Simulation summary

| Crystal | Space group | System | measured | Functional | Remark | Result |
|---|---|---|---|---|---|---|
| Sc3InGa2N6 | C2/c | - | - | PET-OMAD-S (machine-learned potential) | - | G_VRH 112.0 GPa; Hill Young's modulus EH 284.2 GPa; highest Γ-point phonon frequency of the simulation cell 631.8 cm⁻¹; configurational energy (C2 ordering taken as zero) -8.098 meV/atom; Poisson's ratio νH in the Hill approximation 0.269; polycrystalline longitudinal elastic wave velocity vl 7.658 km/s |
| gamma-CuTi-type ZrAg | - | - | volume = 19.85 Å³/atom (diffraction) | DFT-LDA | - | V/N 18.9 Å³ per atom |
| wurtzite GaAs | - | - | - | DFT (PBE) | doubtful: it includes the strain energy of another functional's geometry | relative energy vs. the sphalerite-type polymorph 12.97 meV/atom |
| yttrium scandium nitride YSc2N3 | P4/mmm | -1.5% biaxial strain in the (100) plane | - | HSE06 hybrid DFT | doubtful: the step to a band edge, which was taken from another method's bands, may not hold here | theoretical band gap Eg 0.72 eV |
| intermetallic TiWRuCu | P4mm | - | - | PET-OMat-S (machine-learned potential) | - | compression modulus 203 GPa |
| Sn5S2Se2Te | Imm2 | - | - | PET-OMat-S (machine-learned potential) | - | V/N 28.0 Å³ per atom |
| intermetallic Ti7Cu3Al4 | P4mm | - | - | DFT-LDA | - | electronic density of states near the Fermi level (within about 0.4 eV) 0.995 states/eV per atom; largest local spin magnetic moment μ_spin 0.000 μ_B |
| indium lithium selenide InLiSe | P4/mmm | - | - | optB86b-vdW | doubtful: it includes the strain energy of another functional's geometry | ΔEf -0.51 eV atom⁻¹ |
| Sn3SeTe2 | P-3m1 | -1.2% biaxial strain in the (0001) plane | - | DFT (PBE) | - | strain energy 1.917 meV/atom; half-trace of the in-plane stress tensor (compression negative) -0.809 GPa |
| TaSbO5 | I4mm | - | - | DFT (PBE) | - | theoretical band gap Eg 1.76 eV |
| intermetallic Sn2Al | I4/mmm | -1.5% uniaxial strain along [110] | - | DFT (PBEsol) | - | theoretical band gap Eg 0.00 eV |
| HfZr3Se8 | Amm2 | - | - | PBE0@PBE | - | theoretical Eg (direct) 2.053 eV |